sodium orthogermanate in P-1, #2 was studied in a learned potential, at 300 K with vibrations, on a structure that the potential relaxed and DFT didn't, where its volume at 300 K from a machine-learned potential including vibrational effects equals 13.63 Å³/atom.
tin(IV) oxide in Pbcn, #60 was studied in a learned potential, at 300 K with vibrations, on a structure that the potential relaxed and DFT didn't, where its volume at 300 K from a machine-learned potential including vibrational effects equals 11.68 Å³/atom. In the lab, SnO2 (P42/mnm) shows a volume of 11.92 Å³/atom (diffraction).
Y3AlO6 in Cmc21, #36 was studied in a learned potential, at 300 K with vibrations, on a structure that the potential relaxed and DFT didn't, where its volume at 300 K from a machine-learned potential including vibrational effects equals 13.04 Å³/atom.
Within a learned potential, at 300 K with vibrations, on a structure that the potential relaxed and DFT didn't, FeCo6 in R-3, #148 is found to have a volume at 300 K from a machine-learned potential including vibrational effects of 11.10 Å³/atom.
Within a learned potential, at 300 K with vibrations, on a structure that the potential relaxed and DFT didn't, Nd3Te4 in I-43d is found to have a volume at 300 K from a machine-learned potential including vibrational effects of 30.01 Å³/atom. In experiments on it, the volume is 29.95 Å³/atom (diffraction).
Within a learned potential, at 300 K with vibrations, on a structure that the potential relaxed and DFT didn't, Ga2Si2O7 in C2/c, #15 is found to have a volume at 300 K from a machine-learned potential including vibrational effects of 10.95 Å³/atom.
Within a learned potential, at 300 K with vibrations, on a structure that the potential relaxed and DFT didn't, Ti2Ni3Cu3 in R32, #155 is found to have a volume at 300 K from a machine-learned potential including vibrational effects of 12.47 Å³/atom.
NaZr4Se8 in R-3m, #166 was studied in a learned potential, at 300 K with vibrations, on a structure that the potential relaxed and DFT didn't, where its volume at 300 K from a machine-learned potential including vibrational effects equals 26.29 Å³/atom.